Ag₃NaTe₂ [P321] was studied in r2SCAN+rVV10, where its formation energy equals -0.29 eV per atom.
NbO2I [Pnma] was studied in DD-r2SCANH with spin-orbit coupling, where its calculated band gap equals 2.17 eV.
B₁₀Mg₃Ti₂ [P6/mmm] was studied in PBE, where its net magnetic moment equals 0.00 μB per atom.
CsTaTe₃ [P6₃/mmc] was studied in r2SCAN, where its formation energy equals -0.75 eV per atom.
Al₂EuO₆Y [Pmc2₁] was studied in r2SCAN, where its net magnetic moment equals 0.60 μB per atom.
Within r2SCAN, CoF₆Fe [P2₁/c] is found to have a largest atomic moment of 3.97 μB, a magnetisation of 0.00 T and a lead of parallel spins over the best other order of -178 meV per magnetic atom.
Within r2SCAN+rVV10, MnCuP [P4/nmm] is found to have a volume of 13.1 Å³ per atom.
GaPO4 [P1] was studied in r2SCAN, where its volume equals 16.7 Å³ per atom. When GaPO4 (P3121) is measured, the volume is 12.60 Å³/atom (173 K, diffraction).
BeFO₃P [P1] was studied in DD-r2SCANH, where its excess of the least direct gap over the band gap by DD-r2SCANH equals 0.04 eV.
Within r2SCAN, NiMnSe2 [R3m] is found to have a largest atomic moment of 4.09 μB, a magnetisation of 0.00 T and a lead of parallel spins over the best other order of -190 meV per magnetic atom.
LiHS·H₂O [Cmc2₁] was studied in HSE06, where its calculated band gap equals 5.19 eV.
Within r2SCAN, yttrium oxybromide [R3̄m] is found to have a formation energy of -3.22 eV per atom.
Within r2SCAN, Ta4Co3Sn4 [P-43m] is found to have a shear modulus of 80 GPa and a Young's modulus of 205 GPa.
I₂N₂Se₂Zr₃ [P3̄m1] was studied in HSE06, where its calculated least direct gap equals 1.65 eV.
Within PBE, BBeHO₃ [P2₁] is found to have a volume of 7.2 Å³ per atom.
Within r2SCAN, monoclinic Co₂NiSe₄ is found to have a volume of 16.7 Å³ per atom.